First-principles data

We ran DFT-r2SCAN on the Mg-Ir-Zn compound MgIrZn (space group Imma) and found that its E_f is -0.38 eV atom⁻¹.
When UVO11AsSe (space group P-1) is calculated with r2SCAN+D4, the E_f is -1.87 eV atom⁻¹.
When the cobalt gold oxide CoAuO2 (space group P63/mmc) (spin-paired calculation) is calculated with r2SCAN+rVV10, the E_f is -0.97 eV atom⁻¹.
When Ti15CsB24Sb6 (space group P-31m) is calculated with r2SCAN+rVV10, the E_f is -0.94 eV atom⁻¹.
When Y3SbO6 (space group C2/c) is calculated with DFT-HSE06, the E_f is -3.00 eV atom⁻¹.
We ran DFT-r2SCAN on the yttrium cobalt osmium silicide Y2CoOs3Si4 (space group P42/mcm) and found that its E_f is -0.78 eV atom⁻¹.
We ran DFT-r2SCAN on the manganese platinum boride Mn4PtB4 (space group Immm) and found that its E_f is -0.46 eV atom⁻¹.
We ran DFT-r2SCAN on the ytterbium boride YbB4 (space group P4/mbm) and found that its E_f is -0.58 eV atom⁻¹.
We ran DFT-r2SCAN on Sn2Sr8Se3S (space group C2/m) and found that its E_f is -1.59 eV atom⁻¹.
We ran DFT-HSE06 on Te2O5 (space group P21) and found that its E_f is -0.87 eV atom⁻¹.
When NbZr2CN2 (space group I4/mmm) is calculated with DFT-r2SCAN, the E_f is -1.49 eV atom⁻¹.
When the silver beryllium aluminum oxide AgBe2AlO4 (space group R-3m) is calculated with DFT-HSE06, the E_f is -2.42 eV atom⁻¹.
We ran r2SCAN+rVV10 on K5C2N4Br (space group I4/mmm) and found that its E_f is -0.84 eV atom⁻¹.
We ran DFT-r2SCAN on L12 PbPd3 and found that its E_f is -0.32 eV atom⁻¹. Experimentally, PbPd3 (Pm-3m) has a formation enthalpy of -118 kJ/mol (give or take 0.032, by direct synthesis calorimetry).
We ran DFT-r2SCAN on Co3SbTe3Se2 (space group P21) and found that its E_f is -0.21 eV atom⁻¹.
We ran DFT-r2SCAN on Be2SeS (space group I-42d) and found that its E_f is -1.07 eV atom⁻¹.
When the Ru-Os compound RuOs3 (space group P-6m2) is calculated with DFT-r2SCAN, the E_f is 0.00 eV atom⁻¹.
We ran r2SCAN+rVV10 on Yb2Sr6As2Te5 (space group R-3m) and found that its E_f is -1.81 eV atom⁻¹.
When Rb5Ce2GdS8 (space group C2/m) is calculated with r2SCAN+rVV10, the E_f is -1.88 eV atom⁻¹.
We ran r2SCAN+D4 on Ra2PO2N2H (space group P212121) and found that its E_f is -1.85 eV atom⁻¹.
When Au (space group Cmcm) is calculated with r2SCAN+D4, the E_f is 0.02 eV atom⁻¹.
We ran r2SCAN+rVV10 on the radium niobium oxide RaNbO3 (space group Cmcm) (spin-paired calculation) and found that its E_f is -3.05 eV atom⁻¹.
We ran DFT-r2SCAN on GeB2O4 (space group Pbcn) and found that its E_f is -2.10 eV atom⁻¹.
We ran DFT-r2SCAN on SiC (space group Pnma) and found that its E_f is -0.25 eV atom⁻¹. Experiment gives SiC (phase not stated) a formation enthalpy of -15 kcal/mol (298 K).